Computed values

r2SCAN predicts that Cs₅Mn₂O₆ [No. 12] has a magnetic moment per atom of 0.00 μ_B/atom.
an optimally tuned hybrid (PBE-based, with a spin-orbit correction) predicts that RbNaO [No. 129] has an offset of the lowest direct gap above the band gap, calculated with the optimally tuned hybrid of 0.11 eV.
r2SCAN+D4 gives La₃Te₂I₅ [No. 11] a V/N of 40.4 Å³/atom.
r2SCAN gives K₃Sc₂GaO₆ [No. 12] a calculated smallest direct gap of 4.54 eV.
HSE06 gives GeTe (germanium telluride) [No. 62] a calculated smallest direct gap of 0.81 eV.
r2SCAN gives Hf2CuSb3 [P-4m2] a V/N of 21.7 Å³/atom. Measurements on it find a volume of 22.03 Å³/atom (diffraction).
PBE gives chalcopyrite MgSiAs2 [I-42d] an E_f of -0.32 eV/atom.
r2SCAN predicts that Tl₂CdSnSe₄ [No. 121] has a high-frequency dielectric constant ε_∞ (r2SCAN) of 8.49.
HSE06 gives NaLaO₂ (sodium lanthanum oxide) [No. 12] a calculated smallest direct gap of 5.05 eV.
PBE gives Y₂CoZn [No. 31] a V/N of 21.7 Å³/atom.
r2SCAN gives rutile-type PdF2 [P42/mnm] a ρ of 5.69 g/cc, an energy relative to competing phases of -104 meV per atom and a cohesive energy of 3.36 eV/atom. As measured, it has a density of 5.76 g/cm³ (tetragonal, 298 K). As measured, PdF2 (phase not stated) has a cohesive energy of 3.46 eV per atom (heats of formation).
PBE gives Cs₄Na₂Se₃ [No. 63] an E_f of -1.01 eV/atom.
r2SCAN gives GaTeI [No. 160] a V/N of 36.4 Å³/atom.
r2SCAN gives SrGa₂N₂ [No. 194] a V/N of 14.3 Å³/atom.
derived from G0W0 with the Bethe-Salpeter equation (from r2SCAN) predicts that ScHS₂ [No. 36] has a calculated absolute difference between the optical band gap and 4.4 eV of 1.77 eV.
r2SCAN+rVV10 gives TlIn(CN₂)₂ [No. 122] a V/N of 16.9 Å³/atom.
r2SCAN predicts that La₃Al [No. 166] has a V/N of 31.0 Å³/atom.
r2SCAN+rVV10 predicts that PbS2O7 [P-1] has a ρ of 4.65 g/cc, an energy relative to competing phases of 23 meV per atom and a cohesive energy of 4.37 eV/atom.
r2SCAN predicts that SrCeF₆ [No. 11] (no spin) has a G-modulus of 32.6 GPa and a tensile modulus of 84.6 GPa.
derived from the RPA on formation and cohesion (on PBEsol's orbitals) gives Nb₂N₃ [No. 62] a ΔE_f per N atom (RPA) of -1.58 eV.
r2SCAN predicts that LaCuAu₂Si [No. 107] has an E_f of -0.57 eV/atom.
r2SCAN predicts that Re₂MnNiSi₂ [No. 40] has a G-modulus of 150 GPa and a tensile modulus of 385 GPa.
r2SCAN+U gives FeZrCl₆ [No. 15] a ρ of 2.76 g/cc and an energy relative to competing phases of -4 meV per atom.
PBE predicts that chalcopyrite silver gallium selenide has a V/N of 25.7 Å³/atom. In the lab, it shows a volume of 24.26 Å³/atom (diffraction).